DFT results

Formula	Symmetry	System	Theory	Remark	V/N [A^3/atom]	experiment
Sb2Te3	R-3m	+0.75% uniaxial strain along [11-20]	PET-OMAD-S+D3(BJ) (machine-learned potential)	-	29.7	unstrained Sb2Te3 (R-3m): volume = 31.97 Å³/atom (302 K, diffraction)
rock salt SnP	-	-	DFT (LDA)	-	20.6	-
monoclinic CuGaW₂O₈	P2	biaxially strained by +0.75% in the (100) plane	CHGNet 0.3.0 (machine-learned potential)	-	11.4	-
half-Heusler TiPtGe	F4̄3m	-	PET-OMat-S (machine-learned potential)	-	17.9	-
rock salt AgCl	Fm3̄m	input structure in space group P21/m	DFT-PBEsol	-	20.2	volume = 21.33 Å³/atom (diffraction)
rhombohedral ordered KCl₀.₅Br₀.₅	R3̄m	biaxially strained by -3% in the (0001) plane	BLYP	-	35.3	-
hexagonal YTe	P6̄m2	-	DFT-PBE	-	29.4	YTe (Fm-3m): volume = 28.57 Å³/atom (diffraction)
rhombohedral Cd₂SnGeO₆	R3	biaxially strained by +1% in the (0001) plane	PET-MAD-S 1.6 (machine-learned potential)	-	11.4	-
rhombohedral Li₈SnO₆	R3̄	biaxially strained by -1% in the (101̄0) plane	DFT-PBEsol	-	8.6	unstrained Li8SnO6 (R-3): volume = 8.77 Å³/atom (diffraction)
monoclinic TaNb₂SbO₁₀	Pm	-	vdW-DF-C09	-	14.1	-
Cd2MgS3	P3m1	-	DFT (LDA)	-	23.1	-
rhombohedral Li₂TaSbO₆	R3	-	DFT-PBE	-	10.9	-
trigonal Hg₄SSeTe₂	P3m1	-	DFT-r2SCAN	-	31.7	-
orthorhombic ordered Hf₀.₇₅Zr₀.₂₅N	Imm2	+1% uniaxial strain parallel to [010]	DFT-r2SCAN	-	11.7	-
Zr3TiSe8	Amm2	-	SevenNet-l3i5 (machine-learned potential)	doubtful: it relaxed to a cell whose proportions differ from the given one's by over 8%	27.2	-
AuPS4	I-4	-	DFT-r2SCAN	-	22.9	AuPS4 (P-1): volume = 26.50 Å³/atom (diffraction)
cubic ordered InSb₀.₂₅P₀.₇₅	P4̄3m	-	GFN1-xTB (tight binding)	-	28.2	-
rhombohedral Li₂TaNbO₆	R3	at 6 GPa	DFT-PBEsol	-	10.0	-
trigonal W₂Mo₂Se₇Te	P3m1	biaxially strained by -3% in the (0001) plane	GFN1-xTB (tight binding)	-	18.2	-
rhombohedral ordered CdSe₀.₅Te₀.₅	R3m	-	bond-order (force field)	-	30.7	-
Sc5AlN6	C2/m	+0.8% biaxial strain in the (001) plane	PET-OMAD-S (machine-learned potential)	-	10.8	-
orthorhombic Cs₂Pt₃S₂Se₂	Fmm2	+3% uniaxial strain parallel to [100]	SevenNet-l3i5 (machine-learned potential)	-	30.2	-
tetragonal Ca₂ZrSnO₆	I4/m	-	DFT-PBE	-	13.2	-
orthorhombic Fe₂PtPdNi₄	Amm2	-1.5% uniaxial strain parallel to [001]	DFT-PBEsol	-	11.8	-
trigonal C₅Si₃	P3m1	at 2 GPa	DFT-PBEsol	-	9.0	-
hexagonal LaY	P6₃/mmc	at 4 GPa	DFT (LDA)	-	28.7	-
Ir2PtNiSi4	Pm	+2.4% uniaxial strain along [100]	LAK	-	14.3	-
NbMo	Cmmm	-	DFT-r2SCAN	-	16.7	-
InGa4AlSb6	P3m1	-	DFT-PBEsol	-	29.7	-
tetragonal LiCr₂InF₈	I422	biaxially strained by +2.4% in the (001) plane	CHGNet 0.3.0 (machine-learned potential)	-	12.9	-
CuZn2ScSe4	I-42m	-2% biaxial strain in the (001) plane	optB86b-vdW	-	23.4	-
monoclinic Cd₂Zr₂P₃Cl₃	C2/m	-	SevenNet-0+D3(BJ) (machine-learned potential)	-	21.7	-